According to GGA-PBE, B incorporated on the Ge sublattice in Ge2 N4 Si1 in I-42d, #122 (1 of 8 replaced) (remark: doubtful: it includes the strain energy of another functional's geometry) has a substitution energy of 0.12 eV. According to PET-MAD-S 1.6 (machine-learned potential), the (11-20) surface of PtSeTe in P3m1 (7.8 Å film) has an E_surf of 0.97 J m⁻². At the r²SCAN level, a 2D sheet of ordered MgSbSe0.5S2.5 shows a calculated band-gap energy of 1.52 eV. According to HSE, a 2D sheet of Bi1 Ge1 Sb1 Te4 in R3m, #160 (1-layer) has a calculated band-gap energy of 0.49 eV. As measured, bulk Bi1 Ge1 Sb1 Te4 (trigonal, R-3m) has a band gap of 0.2 eV. At the MACE-MPA-0 (machine-learned potential) level, Nb3CN2 in P-6m2 shows a stiffness matrix element C44 of 81.93 GPa, a Poisson's ratio (Voigt–Reuss–Hill average) of 0.340, a longitudinal sound velocity vl (polycrystalline) of 7.939 km s⁻¹, a polycrystalline shear wave velocity of 3.913 km s⁻¹ and a Debye temperature (elastic) of 584.9 K. According to GGA-PBEsol, the O4 Ru1 W1 (010) surface in Cmmm, #65 (film thickness 13.7 Å) has a nearest-neighbor distance averaged over all atoms of 1.947 Å, an extent of the slab's atomic coordinates along the surface normal of 13.02 Å and a shortest interatomic distance d_min of 1.926 Å. According to r²SCAN, the Hf1 N3 Ti1 Zr1 (010) surface in Imm2, #44 (film thickness 6.7 Å) has an E_vac − EF of 2.29 eV. According to r²SCAN, the Al1 O3 Sc1 (11-20) surface in R-3, #148 (film thickness 10.0 Å) has a VBM depth below vacuum of 6.58 eV. According to r²SCAN, a (001) film of CuAl5 (about 13 Å thick ({111} on the underlying cubic axes)) has a N(E) within ~0.2 eV of EF of 0.345 states/eV per atom. At the rSCAN level, the (010) surface of orthorhombic BaCl2 in Pnma (9.3 Å film) shows a VBM depth below vacuum of 7.03 eV. According to GFN1-xTB (tight binding), WMoS4 in P-6m2 (remark: doubtful: it relaxed to a cell whose proportions differ from the given one's by over 8%) has a calculated band-gap energy of 0.93 eV. In the lab, WMoS4 (alloy, P63/mmc) shows a band gap of 1.4 eV (photoluminescence at ambient conditions). According to GGA-PBEsol, a 2D sheet of Br1 Cd1 I1 (at an in-plane biaxial strain of -0.8%) (remark: doubtful) has a VBM depth below vacuum of 6.37 eV. At the PBE+D3(BJ) level, Ta incorporated on the Nb sublattice (3-fold site) in Nb2 O3 Se1 in P3m1, #156 (doped with 12.5% tantalum, biaxially strained by -3% in the ordered crystal's own (0001) plane) (remark: doubtful: the cells may differ in a second way, such as a distortion that only some of them made, so their differences needn't come from the stated change) shows a N(E) within ~0.4 eV of EF of 0.637 states/eV per atom. According to rev-vdW-DF2, a neutral vacant Se site (site 2 of 4) in a sheet of Ge1 Sb2 Se4 (28-atom host supercell) (remark: doubtful) has a conduction band minimum below the vacuum level of 4.80 eV. At the GGA-PBE level, a neutral vacant Cu site (5-fold site) in Ba1 Cu3 Ga4 in P4/mmm, #123 (32-atom host supercell) shows a N(E) within ~0.4 eV of EF of 0.434 states/eV per atom. At the PET-OMAD-S (machine-learned potential) level, the C1 Cd1 S1 Si1 (11-20) surface in P3m1, #156 (film thickness 10.0 Å) shows an E_surf of 0.41 J m⁻². According to PET-OMat-S (machine-learned potential), the anti-CdI2-type Ti2O (10-10) surface (film thickness 7.7 Å) has an E_surf of 2.13 J m⁻². At the LDA level, the Ag3 Pd1 (100) surface in I4/mmm, #139 (film thickness 4.1 Å) shows an E_vac − EF of 5.07 eV. At the GGA-PBE level, the H1 In1 O2 (100) surface in Pmn21, #31 (film thickness 4.9 Å) shows a VBM depth below vacuum of 6.06 eV. According to GGA-PBEsol, ordered In0.4Al0.6As in Imm2, #44 (remark: without LO-TO splitting) has a maximum zone-center phonon frequency (no LO-TO splitting) of 350 1/cm. According to HSE, P incorporated on the O sublattice (2-fold site) in O3 Pb1 Ti1 in Cmm2, #35 (1-in-24 doping, with -2.4% equibiaxial strain parallel to (110)) has a calculated energy gap between occupied and unoccupied states of 1.248 eV, a total magnetic moment per cell of 1 Bohr magnetons and a largest atomic spin magnetic moment of 0.328 Bohr magnetons. According to LDA, Fe incorporated on the Sn sublattice in Ge3 Si2 Sn1 in P3m1, #156 (1 of 4 replaced) has a N(E) within ~0.4 eV of EF of 0.269 states/eV per atom, a spin polarisation in the vicinity of the Fermi level of -15.91 %, a total magnetic moment per cell of 1.84 Bohr magnetons and a largest atomic spin magnetic moment of 1.547 Bohr magnetons. According to MACE-MPA-0 (machine-learned potential), ε-Cu3Sn in Pmmn, #59 has a V/N of 14.4 Å3/atom. In the lab, it shows a volume of 14.05 Å³/atom (diffraction). At the r²SCAN level, a neutral vacant Y site in Na1 S2 Y1 in R-3m, #166 (pure-element reservoirs, 28-atom supercell) shows a defect formation enthalpy ΔHf of 10.71 eV. At the optB88-vdW level, the (001) surface of BaNi2As2 in C2/m (3.9 Å film) shows an E_vac − EF of 4.58 eV. At the HSE03 level, P incorporated on the C sublattice (site 2 of 6) in C2 Si1 Ti1 in P3m1, #156 (1 of 18 replaced) shows a calculated largest eigenvalue gap in the neighborhood of the Fermi level of 0.969 eV, a calculated energy gap between occupied and unoccupied states of 0.000 eV, a total magnetic moment per cell of 1 Bohr magnetons and a largest atomic spin magnetic moment of 0.172 Bohr magnetons. At the r²SCAN+rVV10 level, the As1 Br1 Na1 Y1 (11-20) surface in R3m, #160 (film thickness 16.5 Å) shows a calculated smallest direct gap of 1.843 eV. At the HSE level, Pb4Sn2SeSTe4 in Cm shows a calculated band-gap energy of 0.82 eV. According to r²SCAN, Co6 Ni1 Pt1 Si8 in R3, #146 (remark: doubtful: it includes the strain energy of another functional's geometry) has a formation enthalpy of -0.44 eV/atom. According to MACE-MPA-0 (machine-learned potential), the Co1 Ni1 Si4 (11-20) surface in R-3m, #166 (film thickness 7.6 Å) has an E_surf of 1.38 J m⁻². According to r²SCAN, a neutral Mo-on-W antisite in WMoO6 in P4mm (32-atom cell) has an average outward breathing displacement of the defect's nearest neighbours of -0.009 Å and a maximum change in position of a host atom of 0.017 Å. At the PBE+D3(BJ) level, Pt2SeSTe2 in P3m1 (remark: doubtful) shows a N(E) within ~0.4 eV of EF of 0.373 states/eV per atom.